Formula  Space group  Case  Theory  Volume [Å^3/atom]  measured
C<sub>18</sub>H<sub>10</sub>Br<sub>2</sub>N<sub>2</sub>O<sub>4</sub>  P2<sub>1</sub>/c  at 1 GPa  rVV10  10.5  C18H10Br2N2O4 (P21/c) at ambient pressure: volume = 11.87 Å³/atom (293 K, diffraction)
Cr2S3Se  P3m1  +1% biaxial strain in the (0001) plane  PET-OMat-S+D3(BJ) (machine-learned potential)  16.2  -
AlHf<sub>2</sub>NbO<sub>8</sub>  I-4m2  -2.4% biaxial strain in the (001) plane  AM05  11.6  -
NaHTe  P21/m  -  DFT-PBEsol  23.1  -
InGa<sub>5</sub>P<sub>2</sub>Sb<sub>4</sub>  P3m1  +1.5% biaxial strain in the (0001) plane  DFT-PBEsol  27.2  -
montroydite (HgO)  -  -1.6% biaxial strain in the (010) plane  r²SCAN+D3(BJ)  16.0  unstrained HgO (Pnma): volume = 16.07 Å³/atom (diffraction)
Mn<sub>2</sub>IrCo<sub>2</sub>PtAl<sub>2</sub>  P-4m2  -  SevenNet-0 (machine-learned potential)  13.3  -
Ag  Im-3m  -  DFT-r2SCAN  17.5  Ag (Fm-3m): volume = 17.05 Å³/atom (293 K, diffraction)
AsO<sub>2</sub>  C2/m  -  r²SCAN+D3(BJ)  12.4  AsO2 (Pnma): volume = 13.63 Å³/atom (diffraction)
Sc<sub>3</sub>Ni<sub>2</sub>Hg  P4/mmm  -  PET-OMat-S (machine-learned potential)  17.9  -
Hf<sub>4</sub>ScGaN<sub>2</sub>  P-6m2  +1% uniaxial strain along [1-100]  DFT-PBEsol  16.2  -
ScZrP<sub>2</sub>  R-3m  -1.2% uniaxial strain along [0001]  PET-MAD-S 1.6 (machine-learned potential)  18.6  -
CsCl-type RuGa  -  -1.5% biaxial strain in the (001) plane  DFT-HSE06  13.2  unstrained RuGa (Pm-3m): volume = 13.64 Å³/atom (diffraction)
Mg<sub>2</sub>LaAs<sub>2</sub>  P-3m1  +3% biaxial strain in the (0001) plane  DFT-PBEsol  24.4  -
HfZr<sub>4</sub>Zn<sub>5</sub>  P4/mmm  +1.6% uniaxial strain along [100]  DFT-PBEsol  17.8  -
MgGeO<sub>3</sub>  P2<sub>1</sub>/m  -  r²SCAN+D3(BJ)  11.8  MgGeO3 (C2/c): volume = 10.88 Å³/atom (293 K, diffraction)
Y2Ir2Co  Immm  at 5 GPa  PET-OMat-S (machine-learned potential)  18.8  -
Al<sub>2</sub>STe<sub>2</sub>  C2/m  -  rev-vdW-DF2  30.1  -
Gd2S3-type Y2O3  Pnma  at 5 GPa  DFT-HSE06  12.3  Y2O3 (Ia-3) at ambient pressure: volume = 15.07 Å³/atom (298 K, diffraction)
C<sub>3</sub>H<sub>6</sub>CrN<sub>2</sub>O<sub>6</sub>  P2<sub>1</sub>/m  -1.5% biaxial strain in the (001) plane  r²SCAN+rVV10  9.7  -
W<sub>3</sub>Ir<sub>2</sub>Ni  P4/mmm  -  r²SCAN+rVV10  14.2  -
Sc5Bi4Se  I4/m  -  DFT-PBEsol  24.9  -
NiInSn  F-43m  -  MS-PBEl  19.5  -
Zr<sub>5</sub>Zn<sub>4</sub>Al  P4/mmm  -  DFT-r2SCAN  18.5  -
alpha-TeO2  P41212  -  DFT-r2SCAN  14.9  volume = 14.70 Å³/atom (diffraction)
Ba4Hf3O10  I4/mmm  -  DFT-HSE06  15.3  -
Pt<sub>7</sub>Ni<sub>5</sub>  Pmm2  +1% biaxial strain in the (010) plane  MEAM (force field)  13.6  -
C<sub>7</sub>H<sub>10</sub>O<sub>5</sub>  P1  at 1 GPa  r²SCAN+D3(BJ)  7.8  C7H10O5 (P1) at ambient pressure: volume = 8.71 Å³/atom (100 K, diffraction)
C<sub>2</sub>N<sub>2</sub>Te<sub>3</sub>  Pnma  -  r²SCAN+D3(BJ)  25.6  -
CsKTeSe  P3m1  -  sX-LDA  40.7  -
rhombohedral PbZrO<sub>3</sub>  R3c  -  WC  14.2  PbZrO3 (Pbam): volume = 14.27 Å³/atom (100 K, diffraction)
B5P2Bi2Sb  R3m  -3.6% biaxial strain in the (11-20) plane  DFT-PBEsol  15.3  -